Calculated properties

Cu2CdSn (space group P-6m2)
functional: MACE-MPA-0 (machine-learned potential)
formation energy: 0.1 eV per atom

Sc$_{2}$Al, film with its surfaces parallel to the (11$\bar{2}$0) planes, about 7 Å thick, with zirconium in place of the outermost scandium
functional: PBE
electronic DOS in a window of about ±0.2 eV centered on the Fermi energy: 1.464 states/eV per atom

YSc$_{4}$N$_{5}$ (space group I4/m), O$_\text{N}$ defect (next to 4 Sc and 2 Y), x_O = 20%
functional: PBEsol
calculated widest gap in the density of states around E$_{F}$: 0.316 eV
calculated gap between the highest occupied and lowest unoccupied levels: 0.000 eV

InLiO (space group Cmmm), neutral V$_\text{In}$ defect, -0.8% biaxial epitaxial strain on (110) (ordered-phase indexing), 24-atom simulation cell, elemental phases as reference
functional: WC
remark: doubtful: it includes the strain energy of another functional's geometry
formation energy: 0.5 eV

zircon-type LuPO$_{4}$ (space group I4$_{1}$/amd), (110) slab, slab thickness = 7.2 Å
functional: PBEsol
calculated E$_{g}$: 4.6 eV
experimental value: bulk LuPO4 (I41/amd): optical gap 8.6 eV (host exciton creation energy)

PdPtGe$_{2}$ (space group Pmn2$_{1}$), (100) slab, slab thickness = 7.3 Å
functional: PET-OMAD-S (machine-learned potential)
γ$_{surf}$: 1.3 J m⁻²

B1 GeC
functional: GFN1-xTB (tight binding)
electronic DOS in a window of about ±0.4 eV centered on the Fermi energy: 0.378 states/eV per atom
G$_{H}$: 112.6 GPa
Young's modulus E in the Hill approximation: 277.1 GPa
elastic modulus C$_{11}$: 315.2 GPa
elastic modulus C$_{12}$: 98.89 GPa
elastic modulus C$_{44}$: 115.7 GPa

NiAl (space group R-3m), (10-10) surface, 8.7 Å film
functional: PBE
electronic DOS in a window of about ±0.2 eV centered on the Fermi energy: 0.590 states/eV per atom

Cd4ZnHg3Se8 (space group Cm)
functional: PET-MAD-S 1.6 (machine-learned potential)
formation energy: -0.6 eV per atom

IrPt (space group C2/m), (100) surface, 13.5 Å film
functional: PBE
workfunction: 5.6 eV

ordered Zr$_{0.5}$Ti$_{0.5}$N (space group P4/mmm), (110) slab, slab thickness = 11.1 Å
functional: PBEsol
electronic DOS in a window of about ±0.2 eV centered on the Fermi energy: 0.420 states/eV per atom

TaWN$_{2}$ (space group Imm2), (100) slab, slab thickness = 7.3 Å
functional: PBEsol
workfunction: 4.3 eV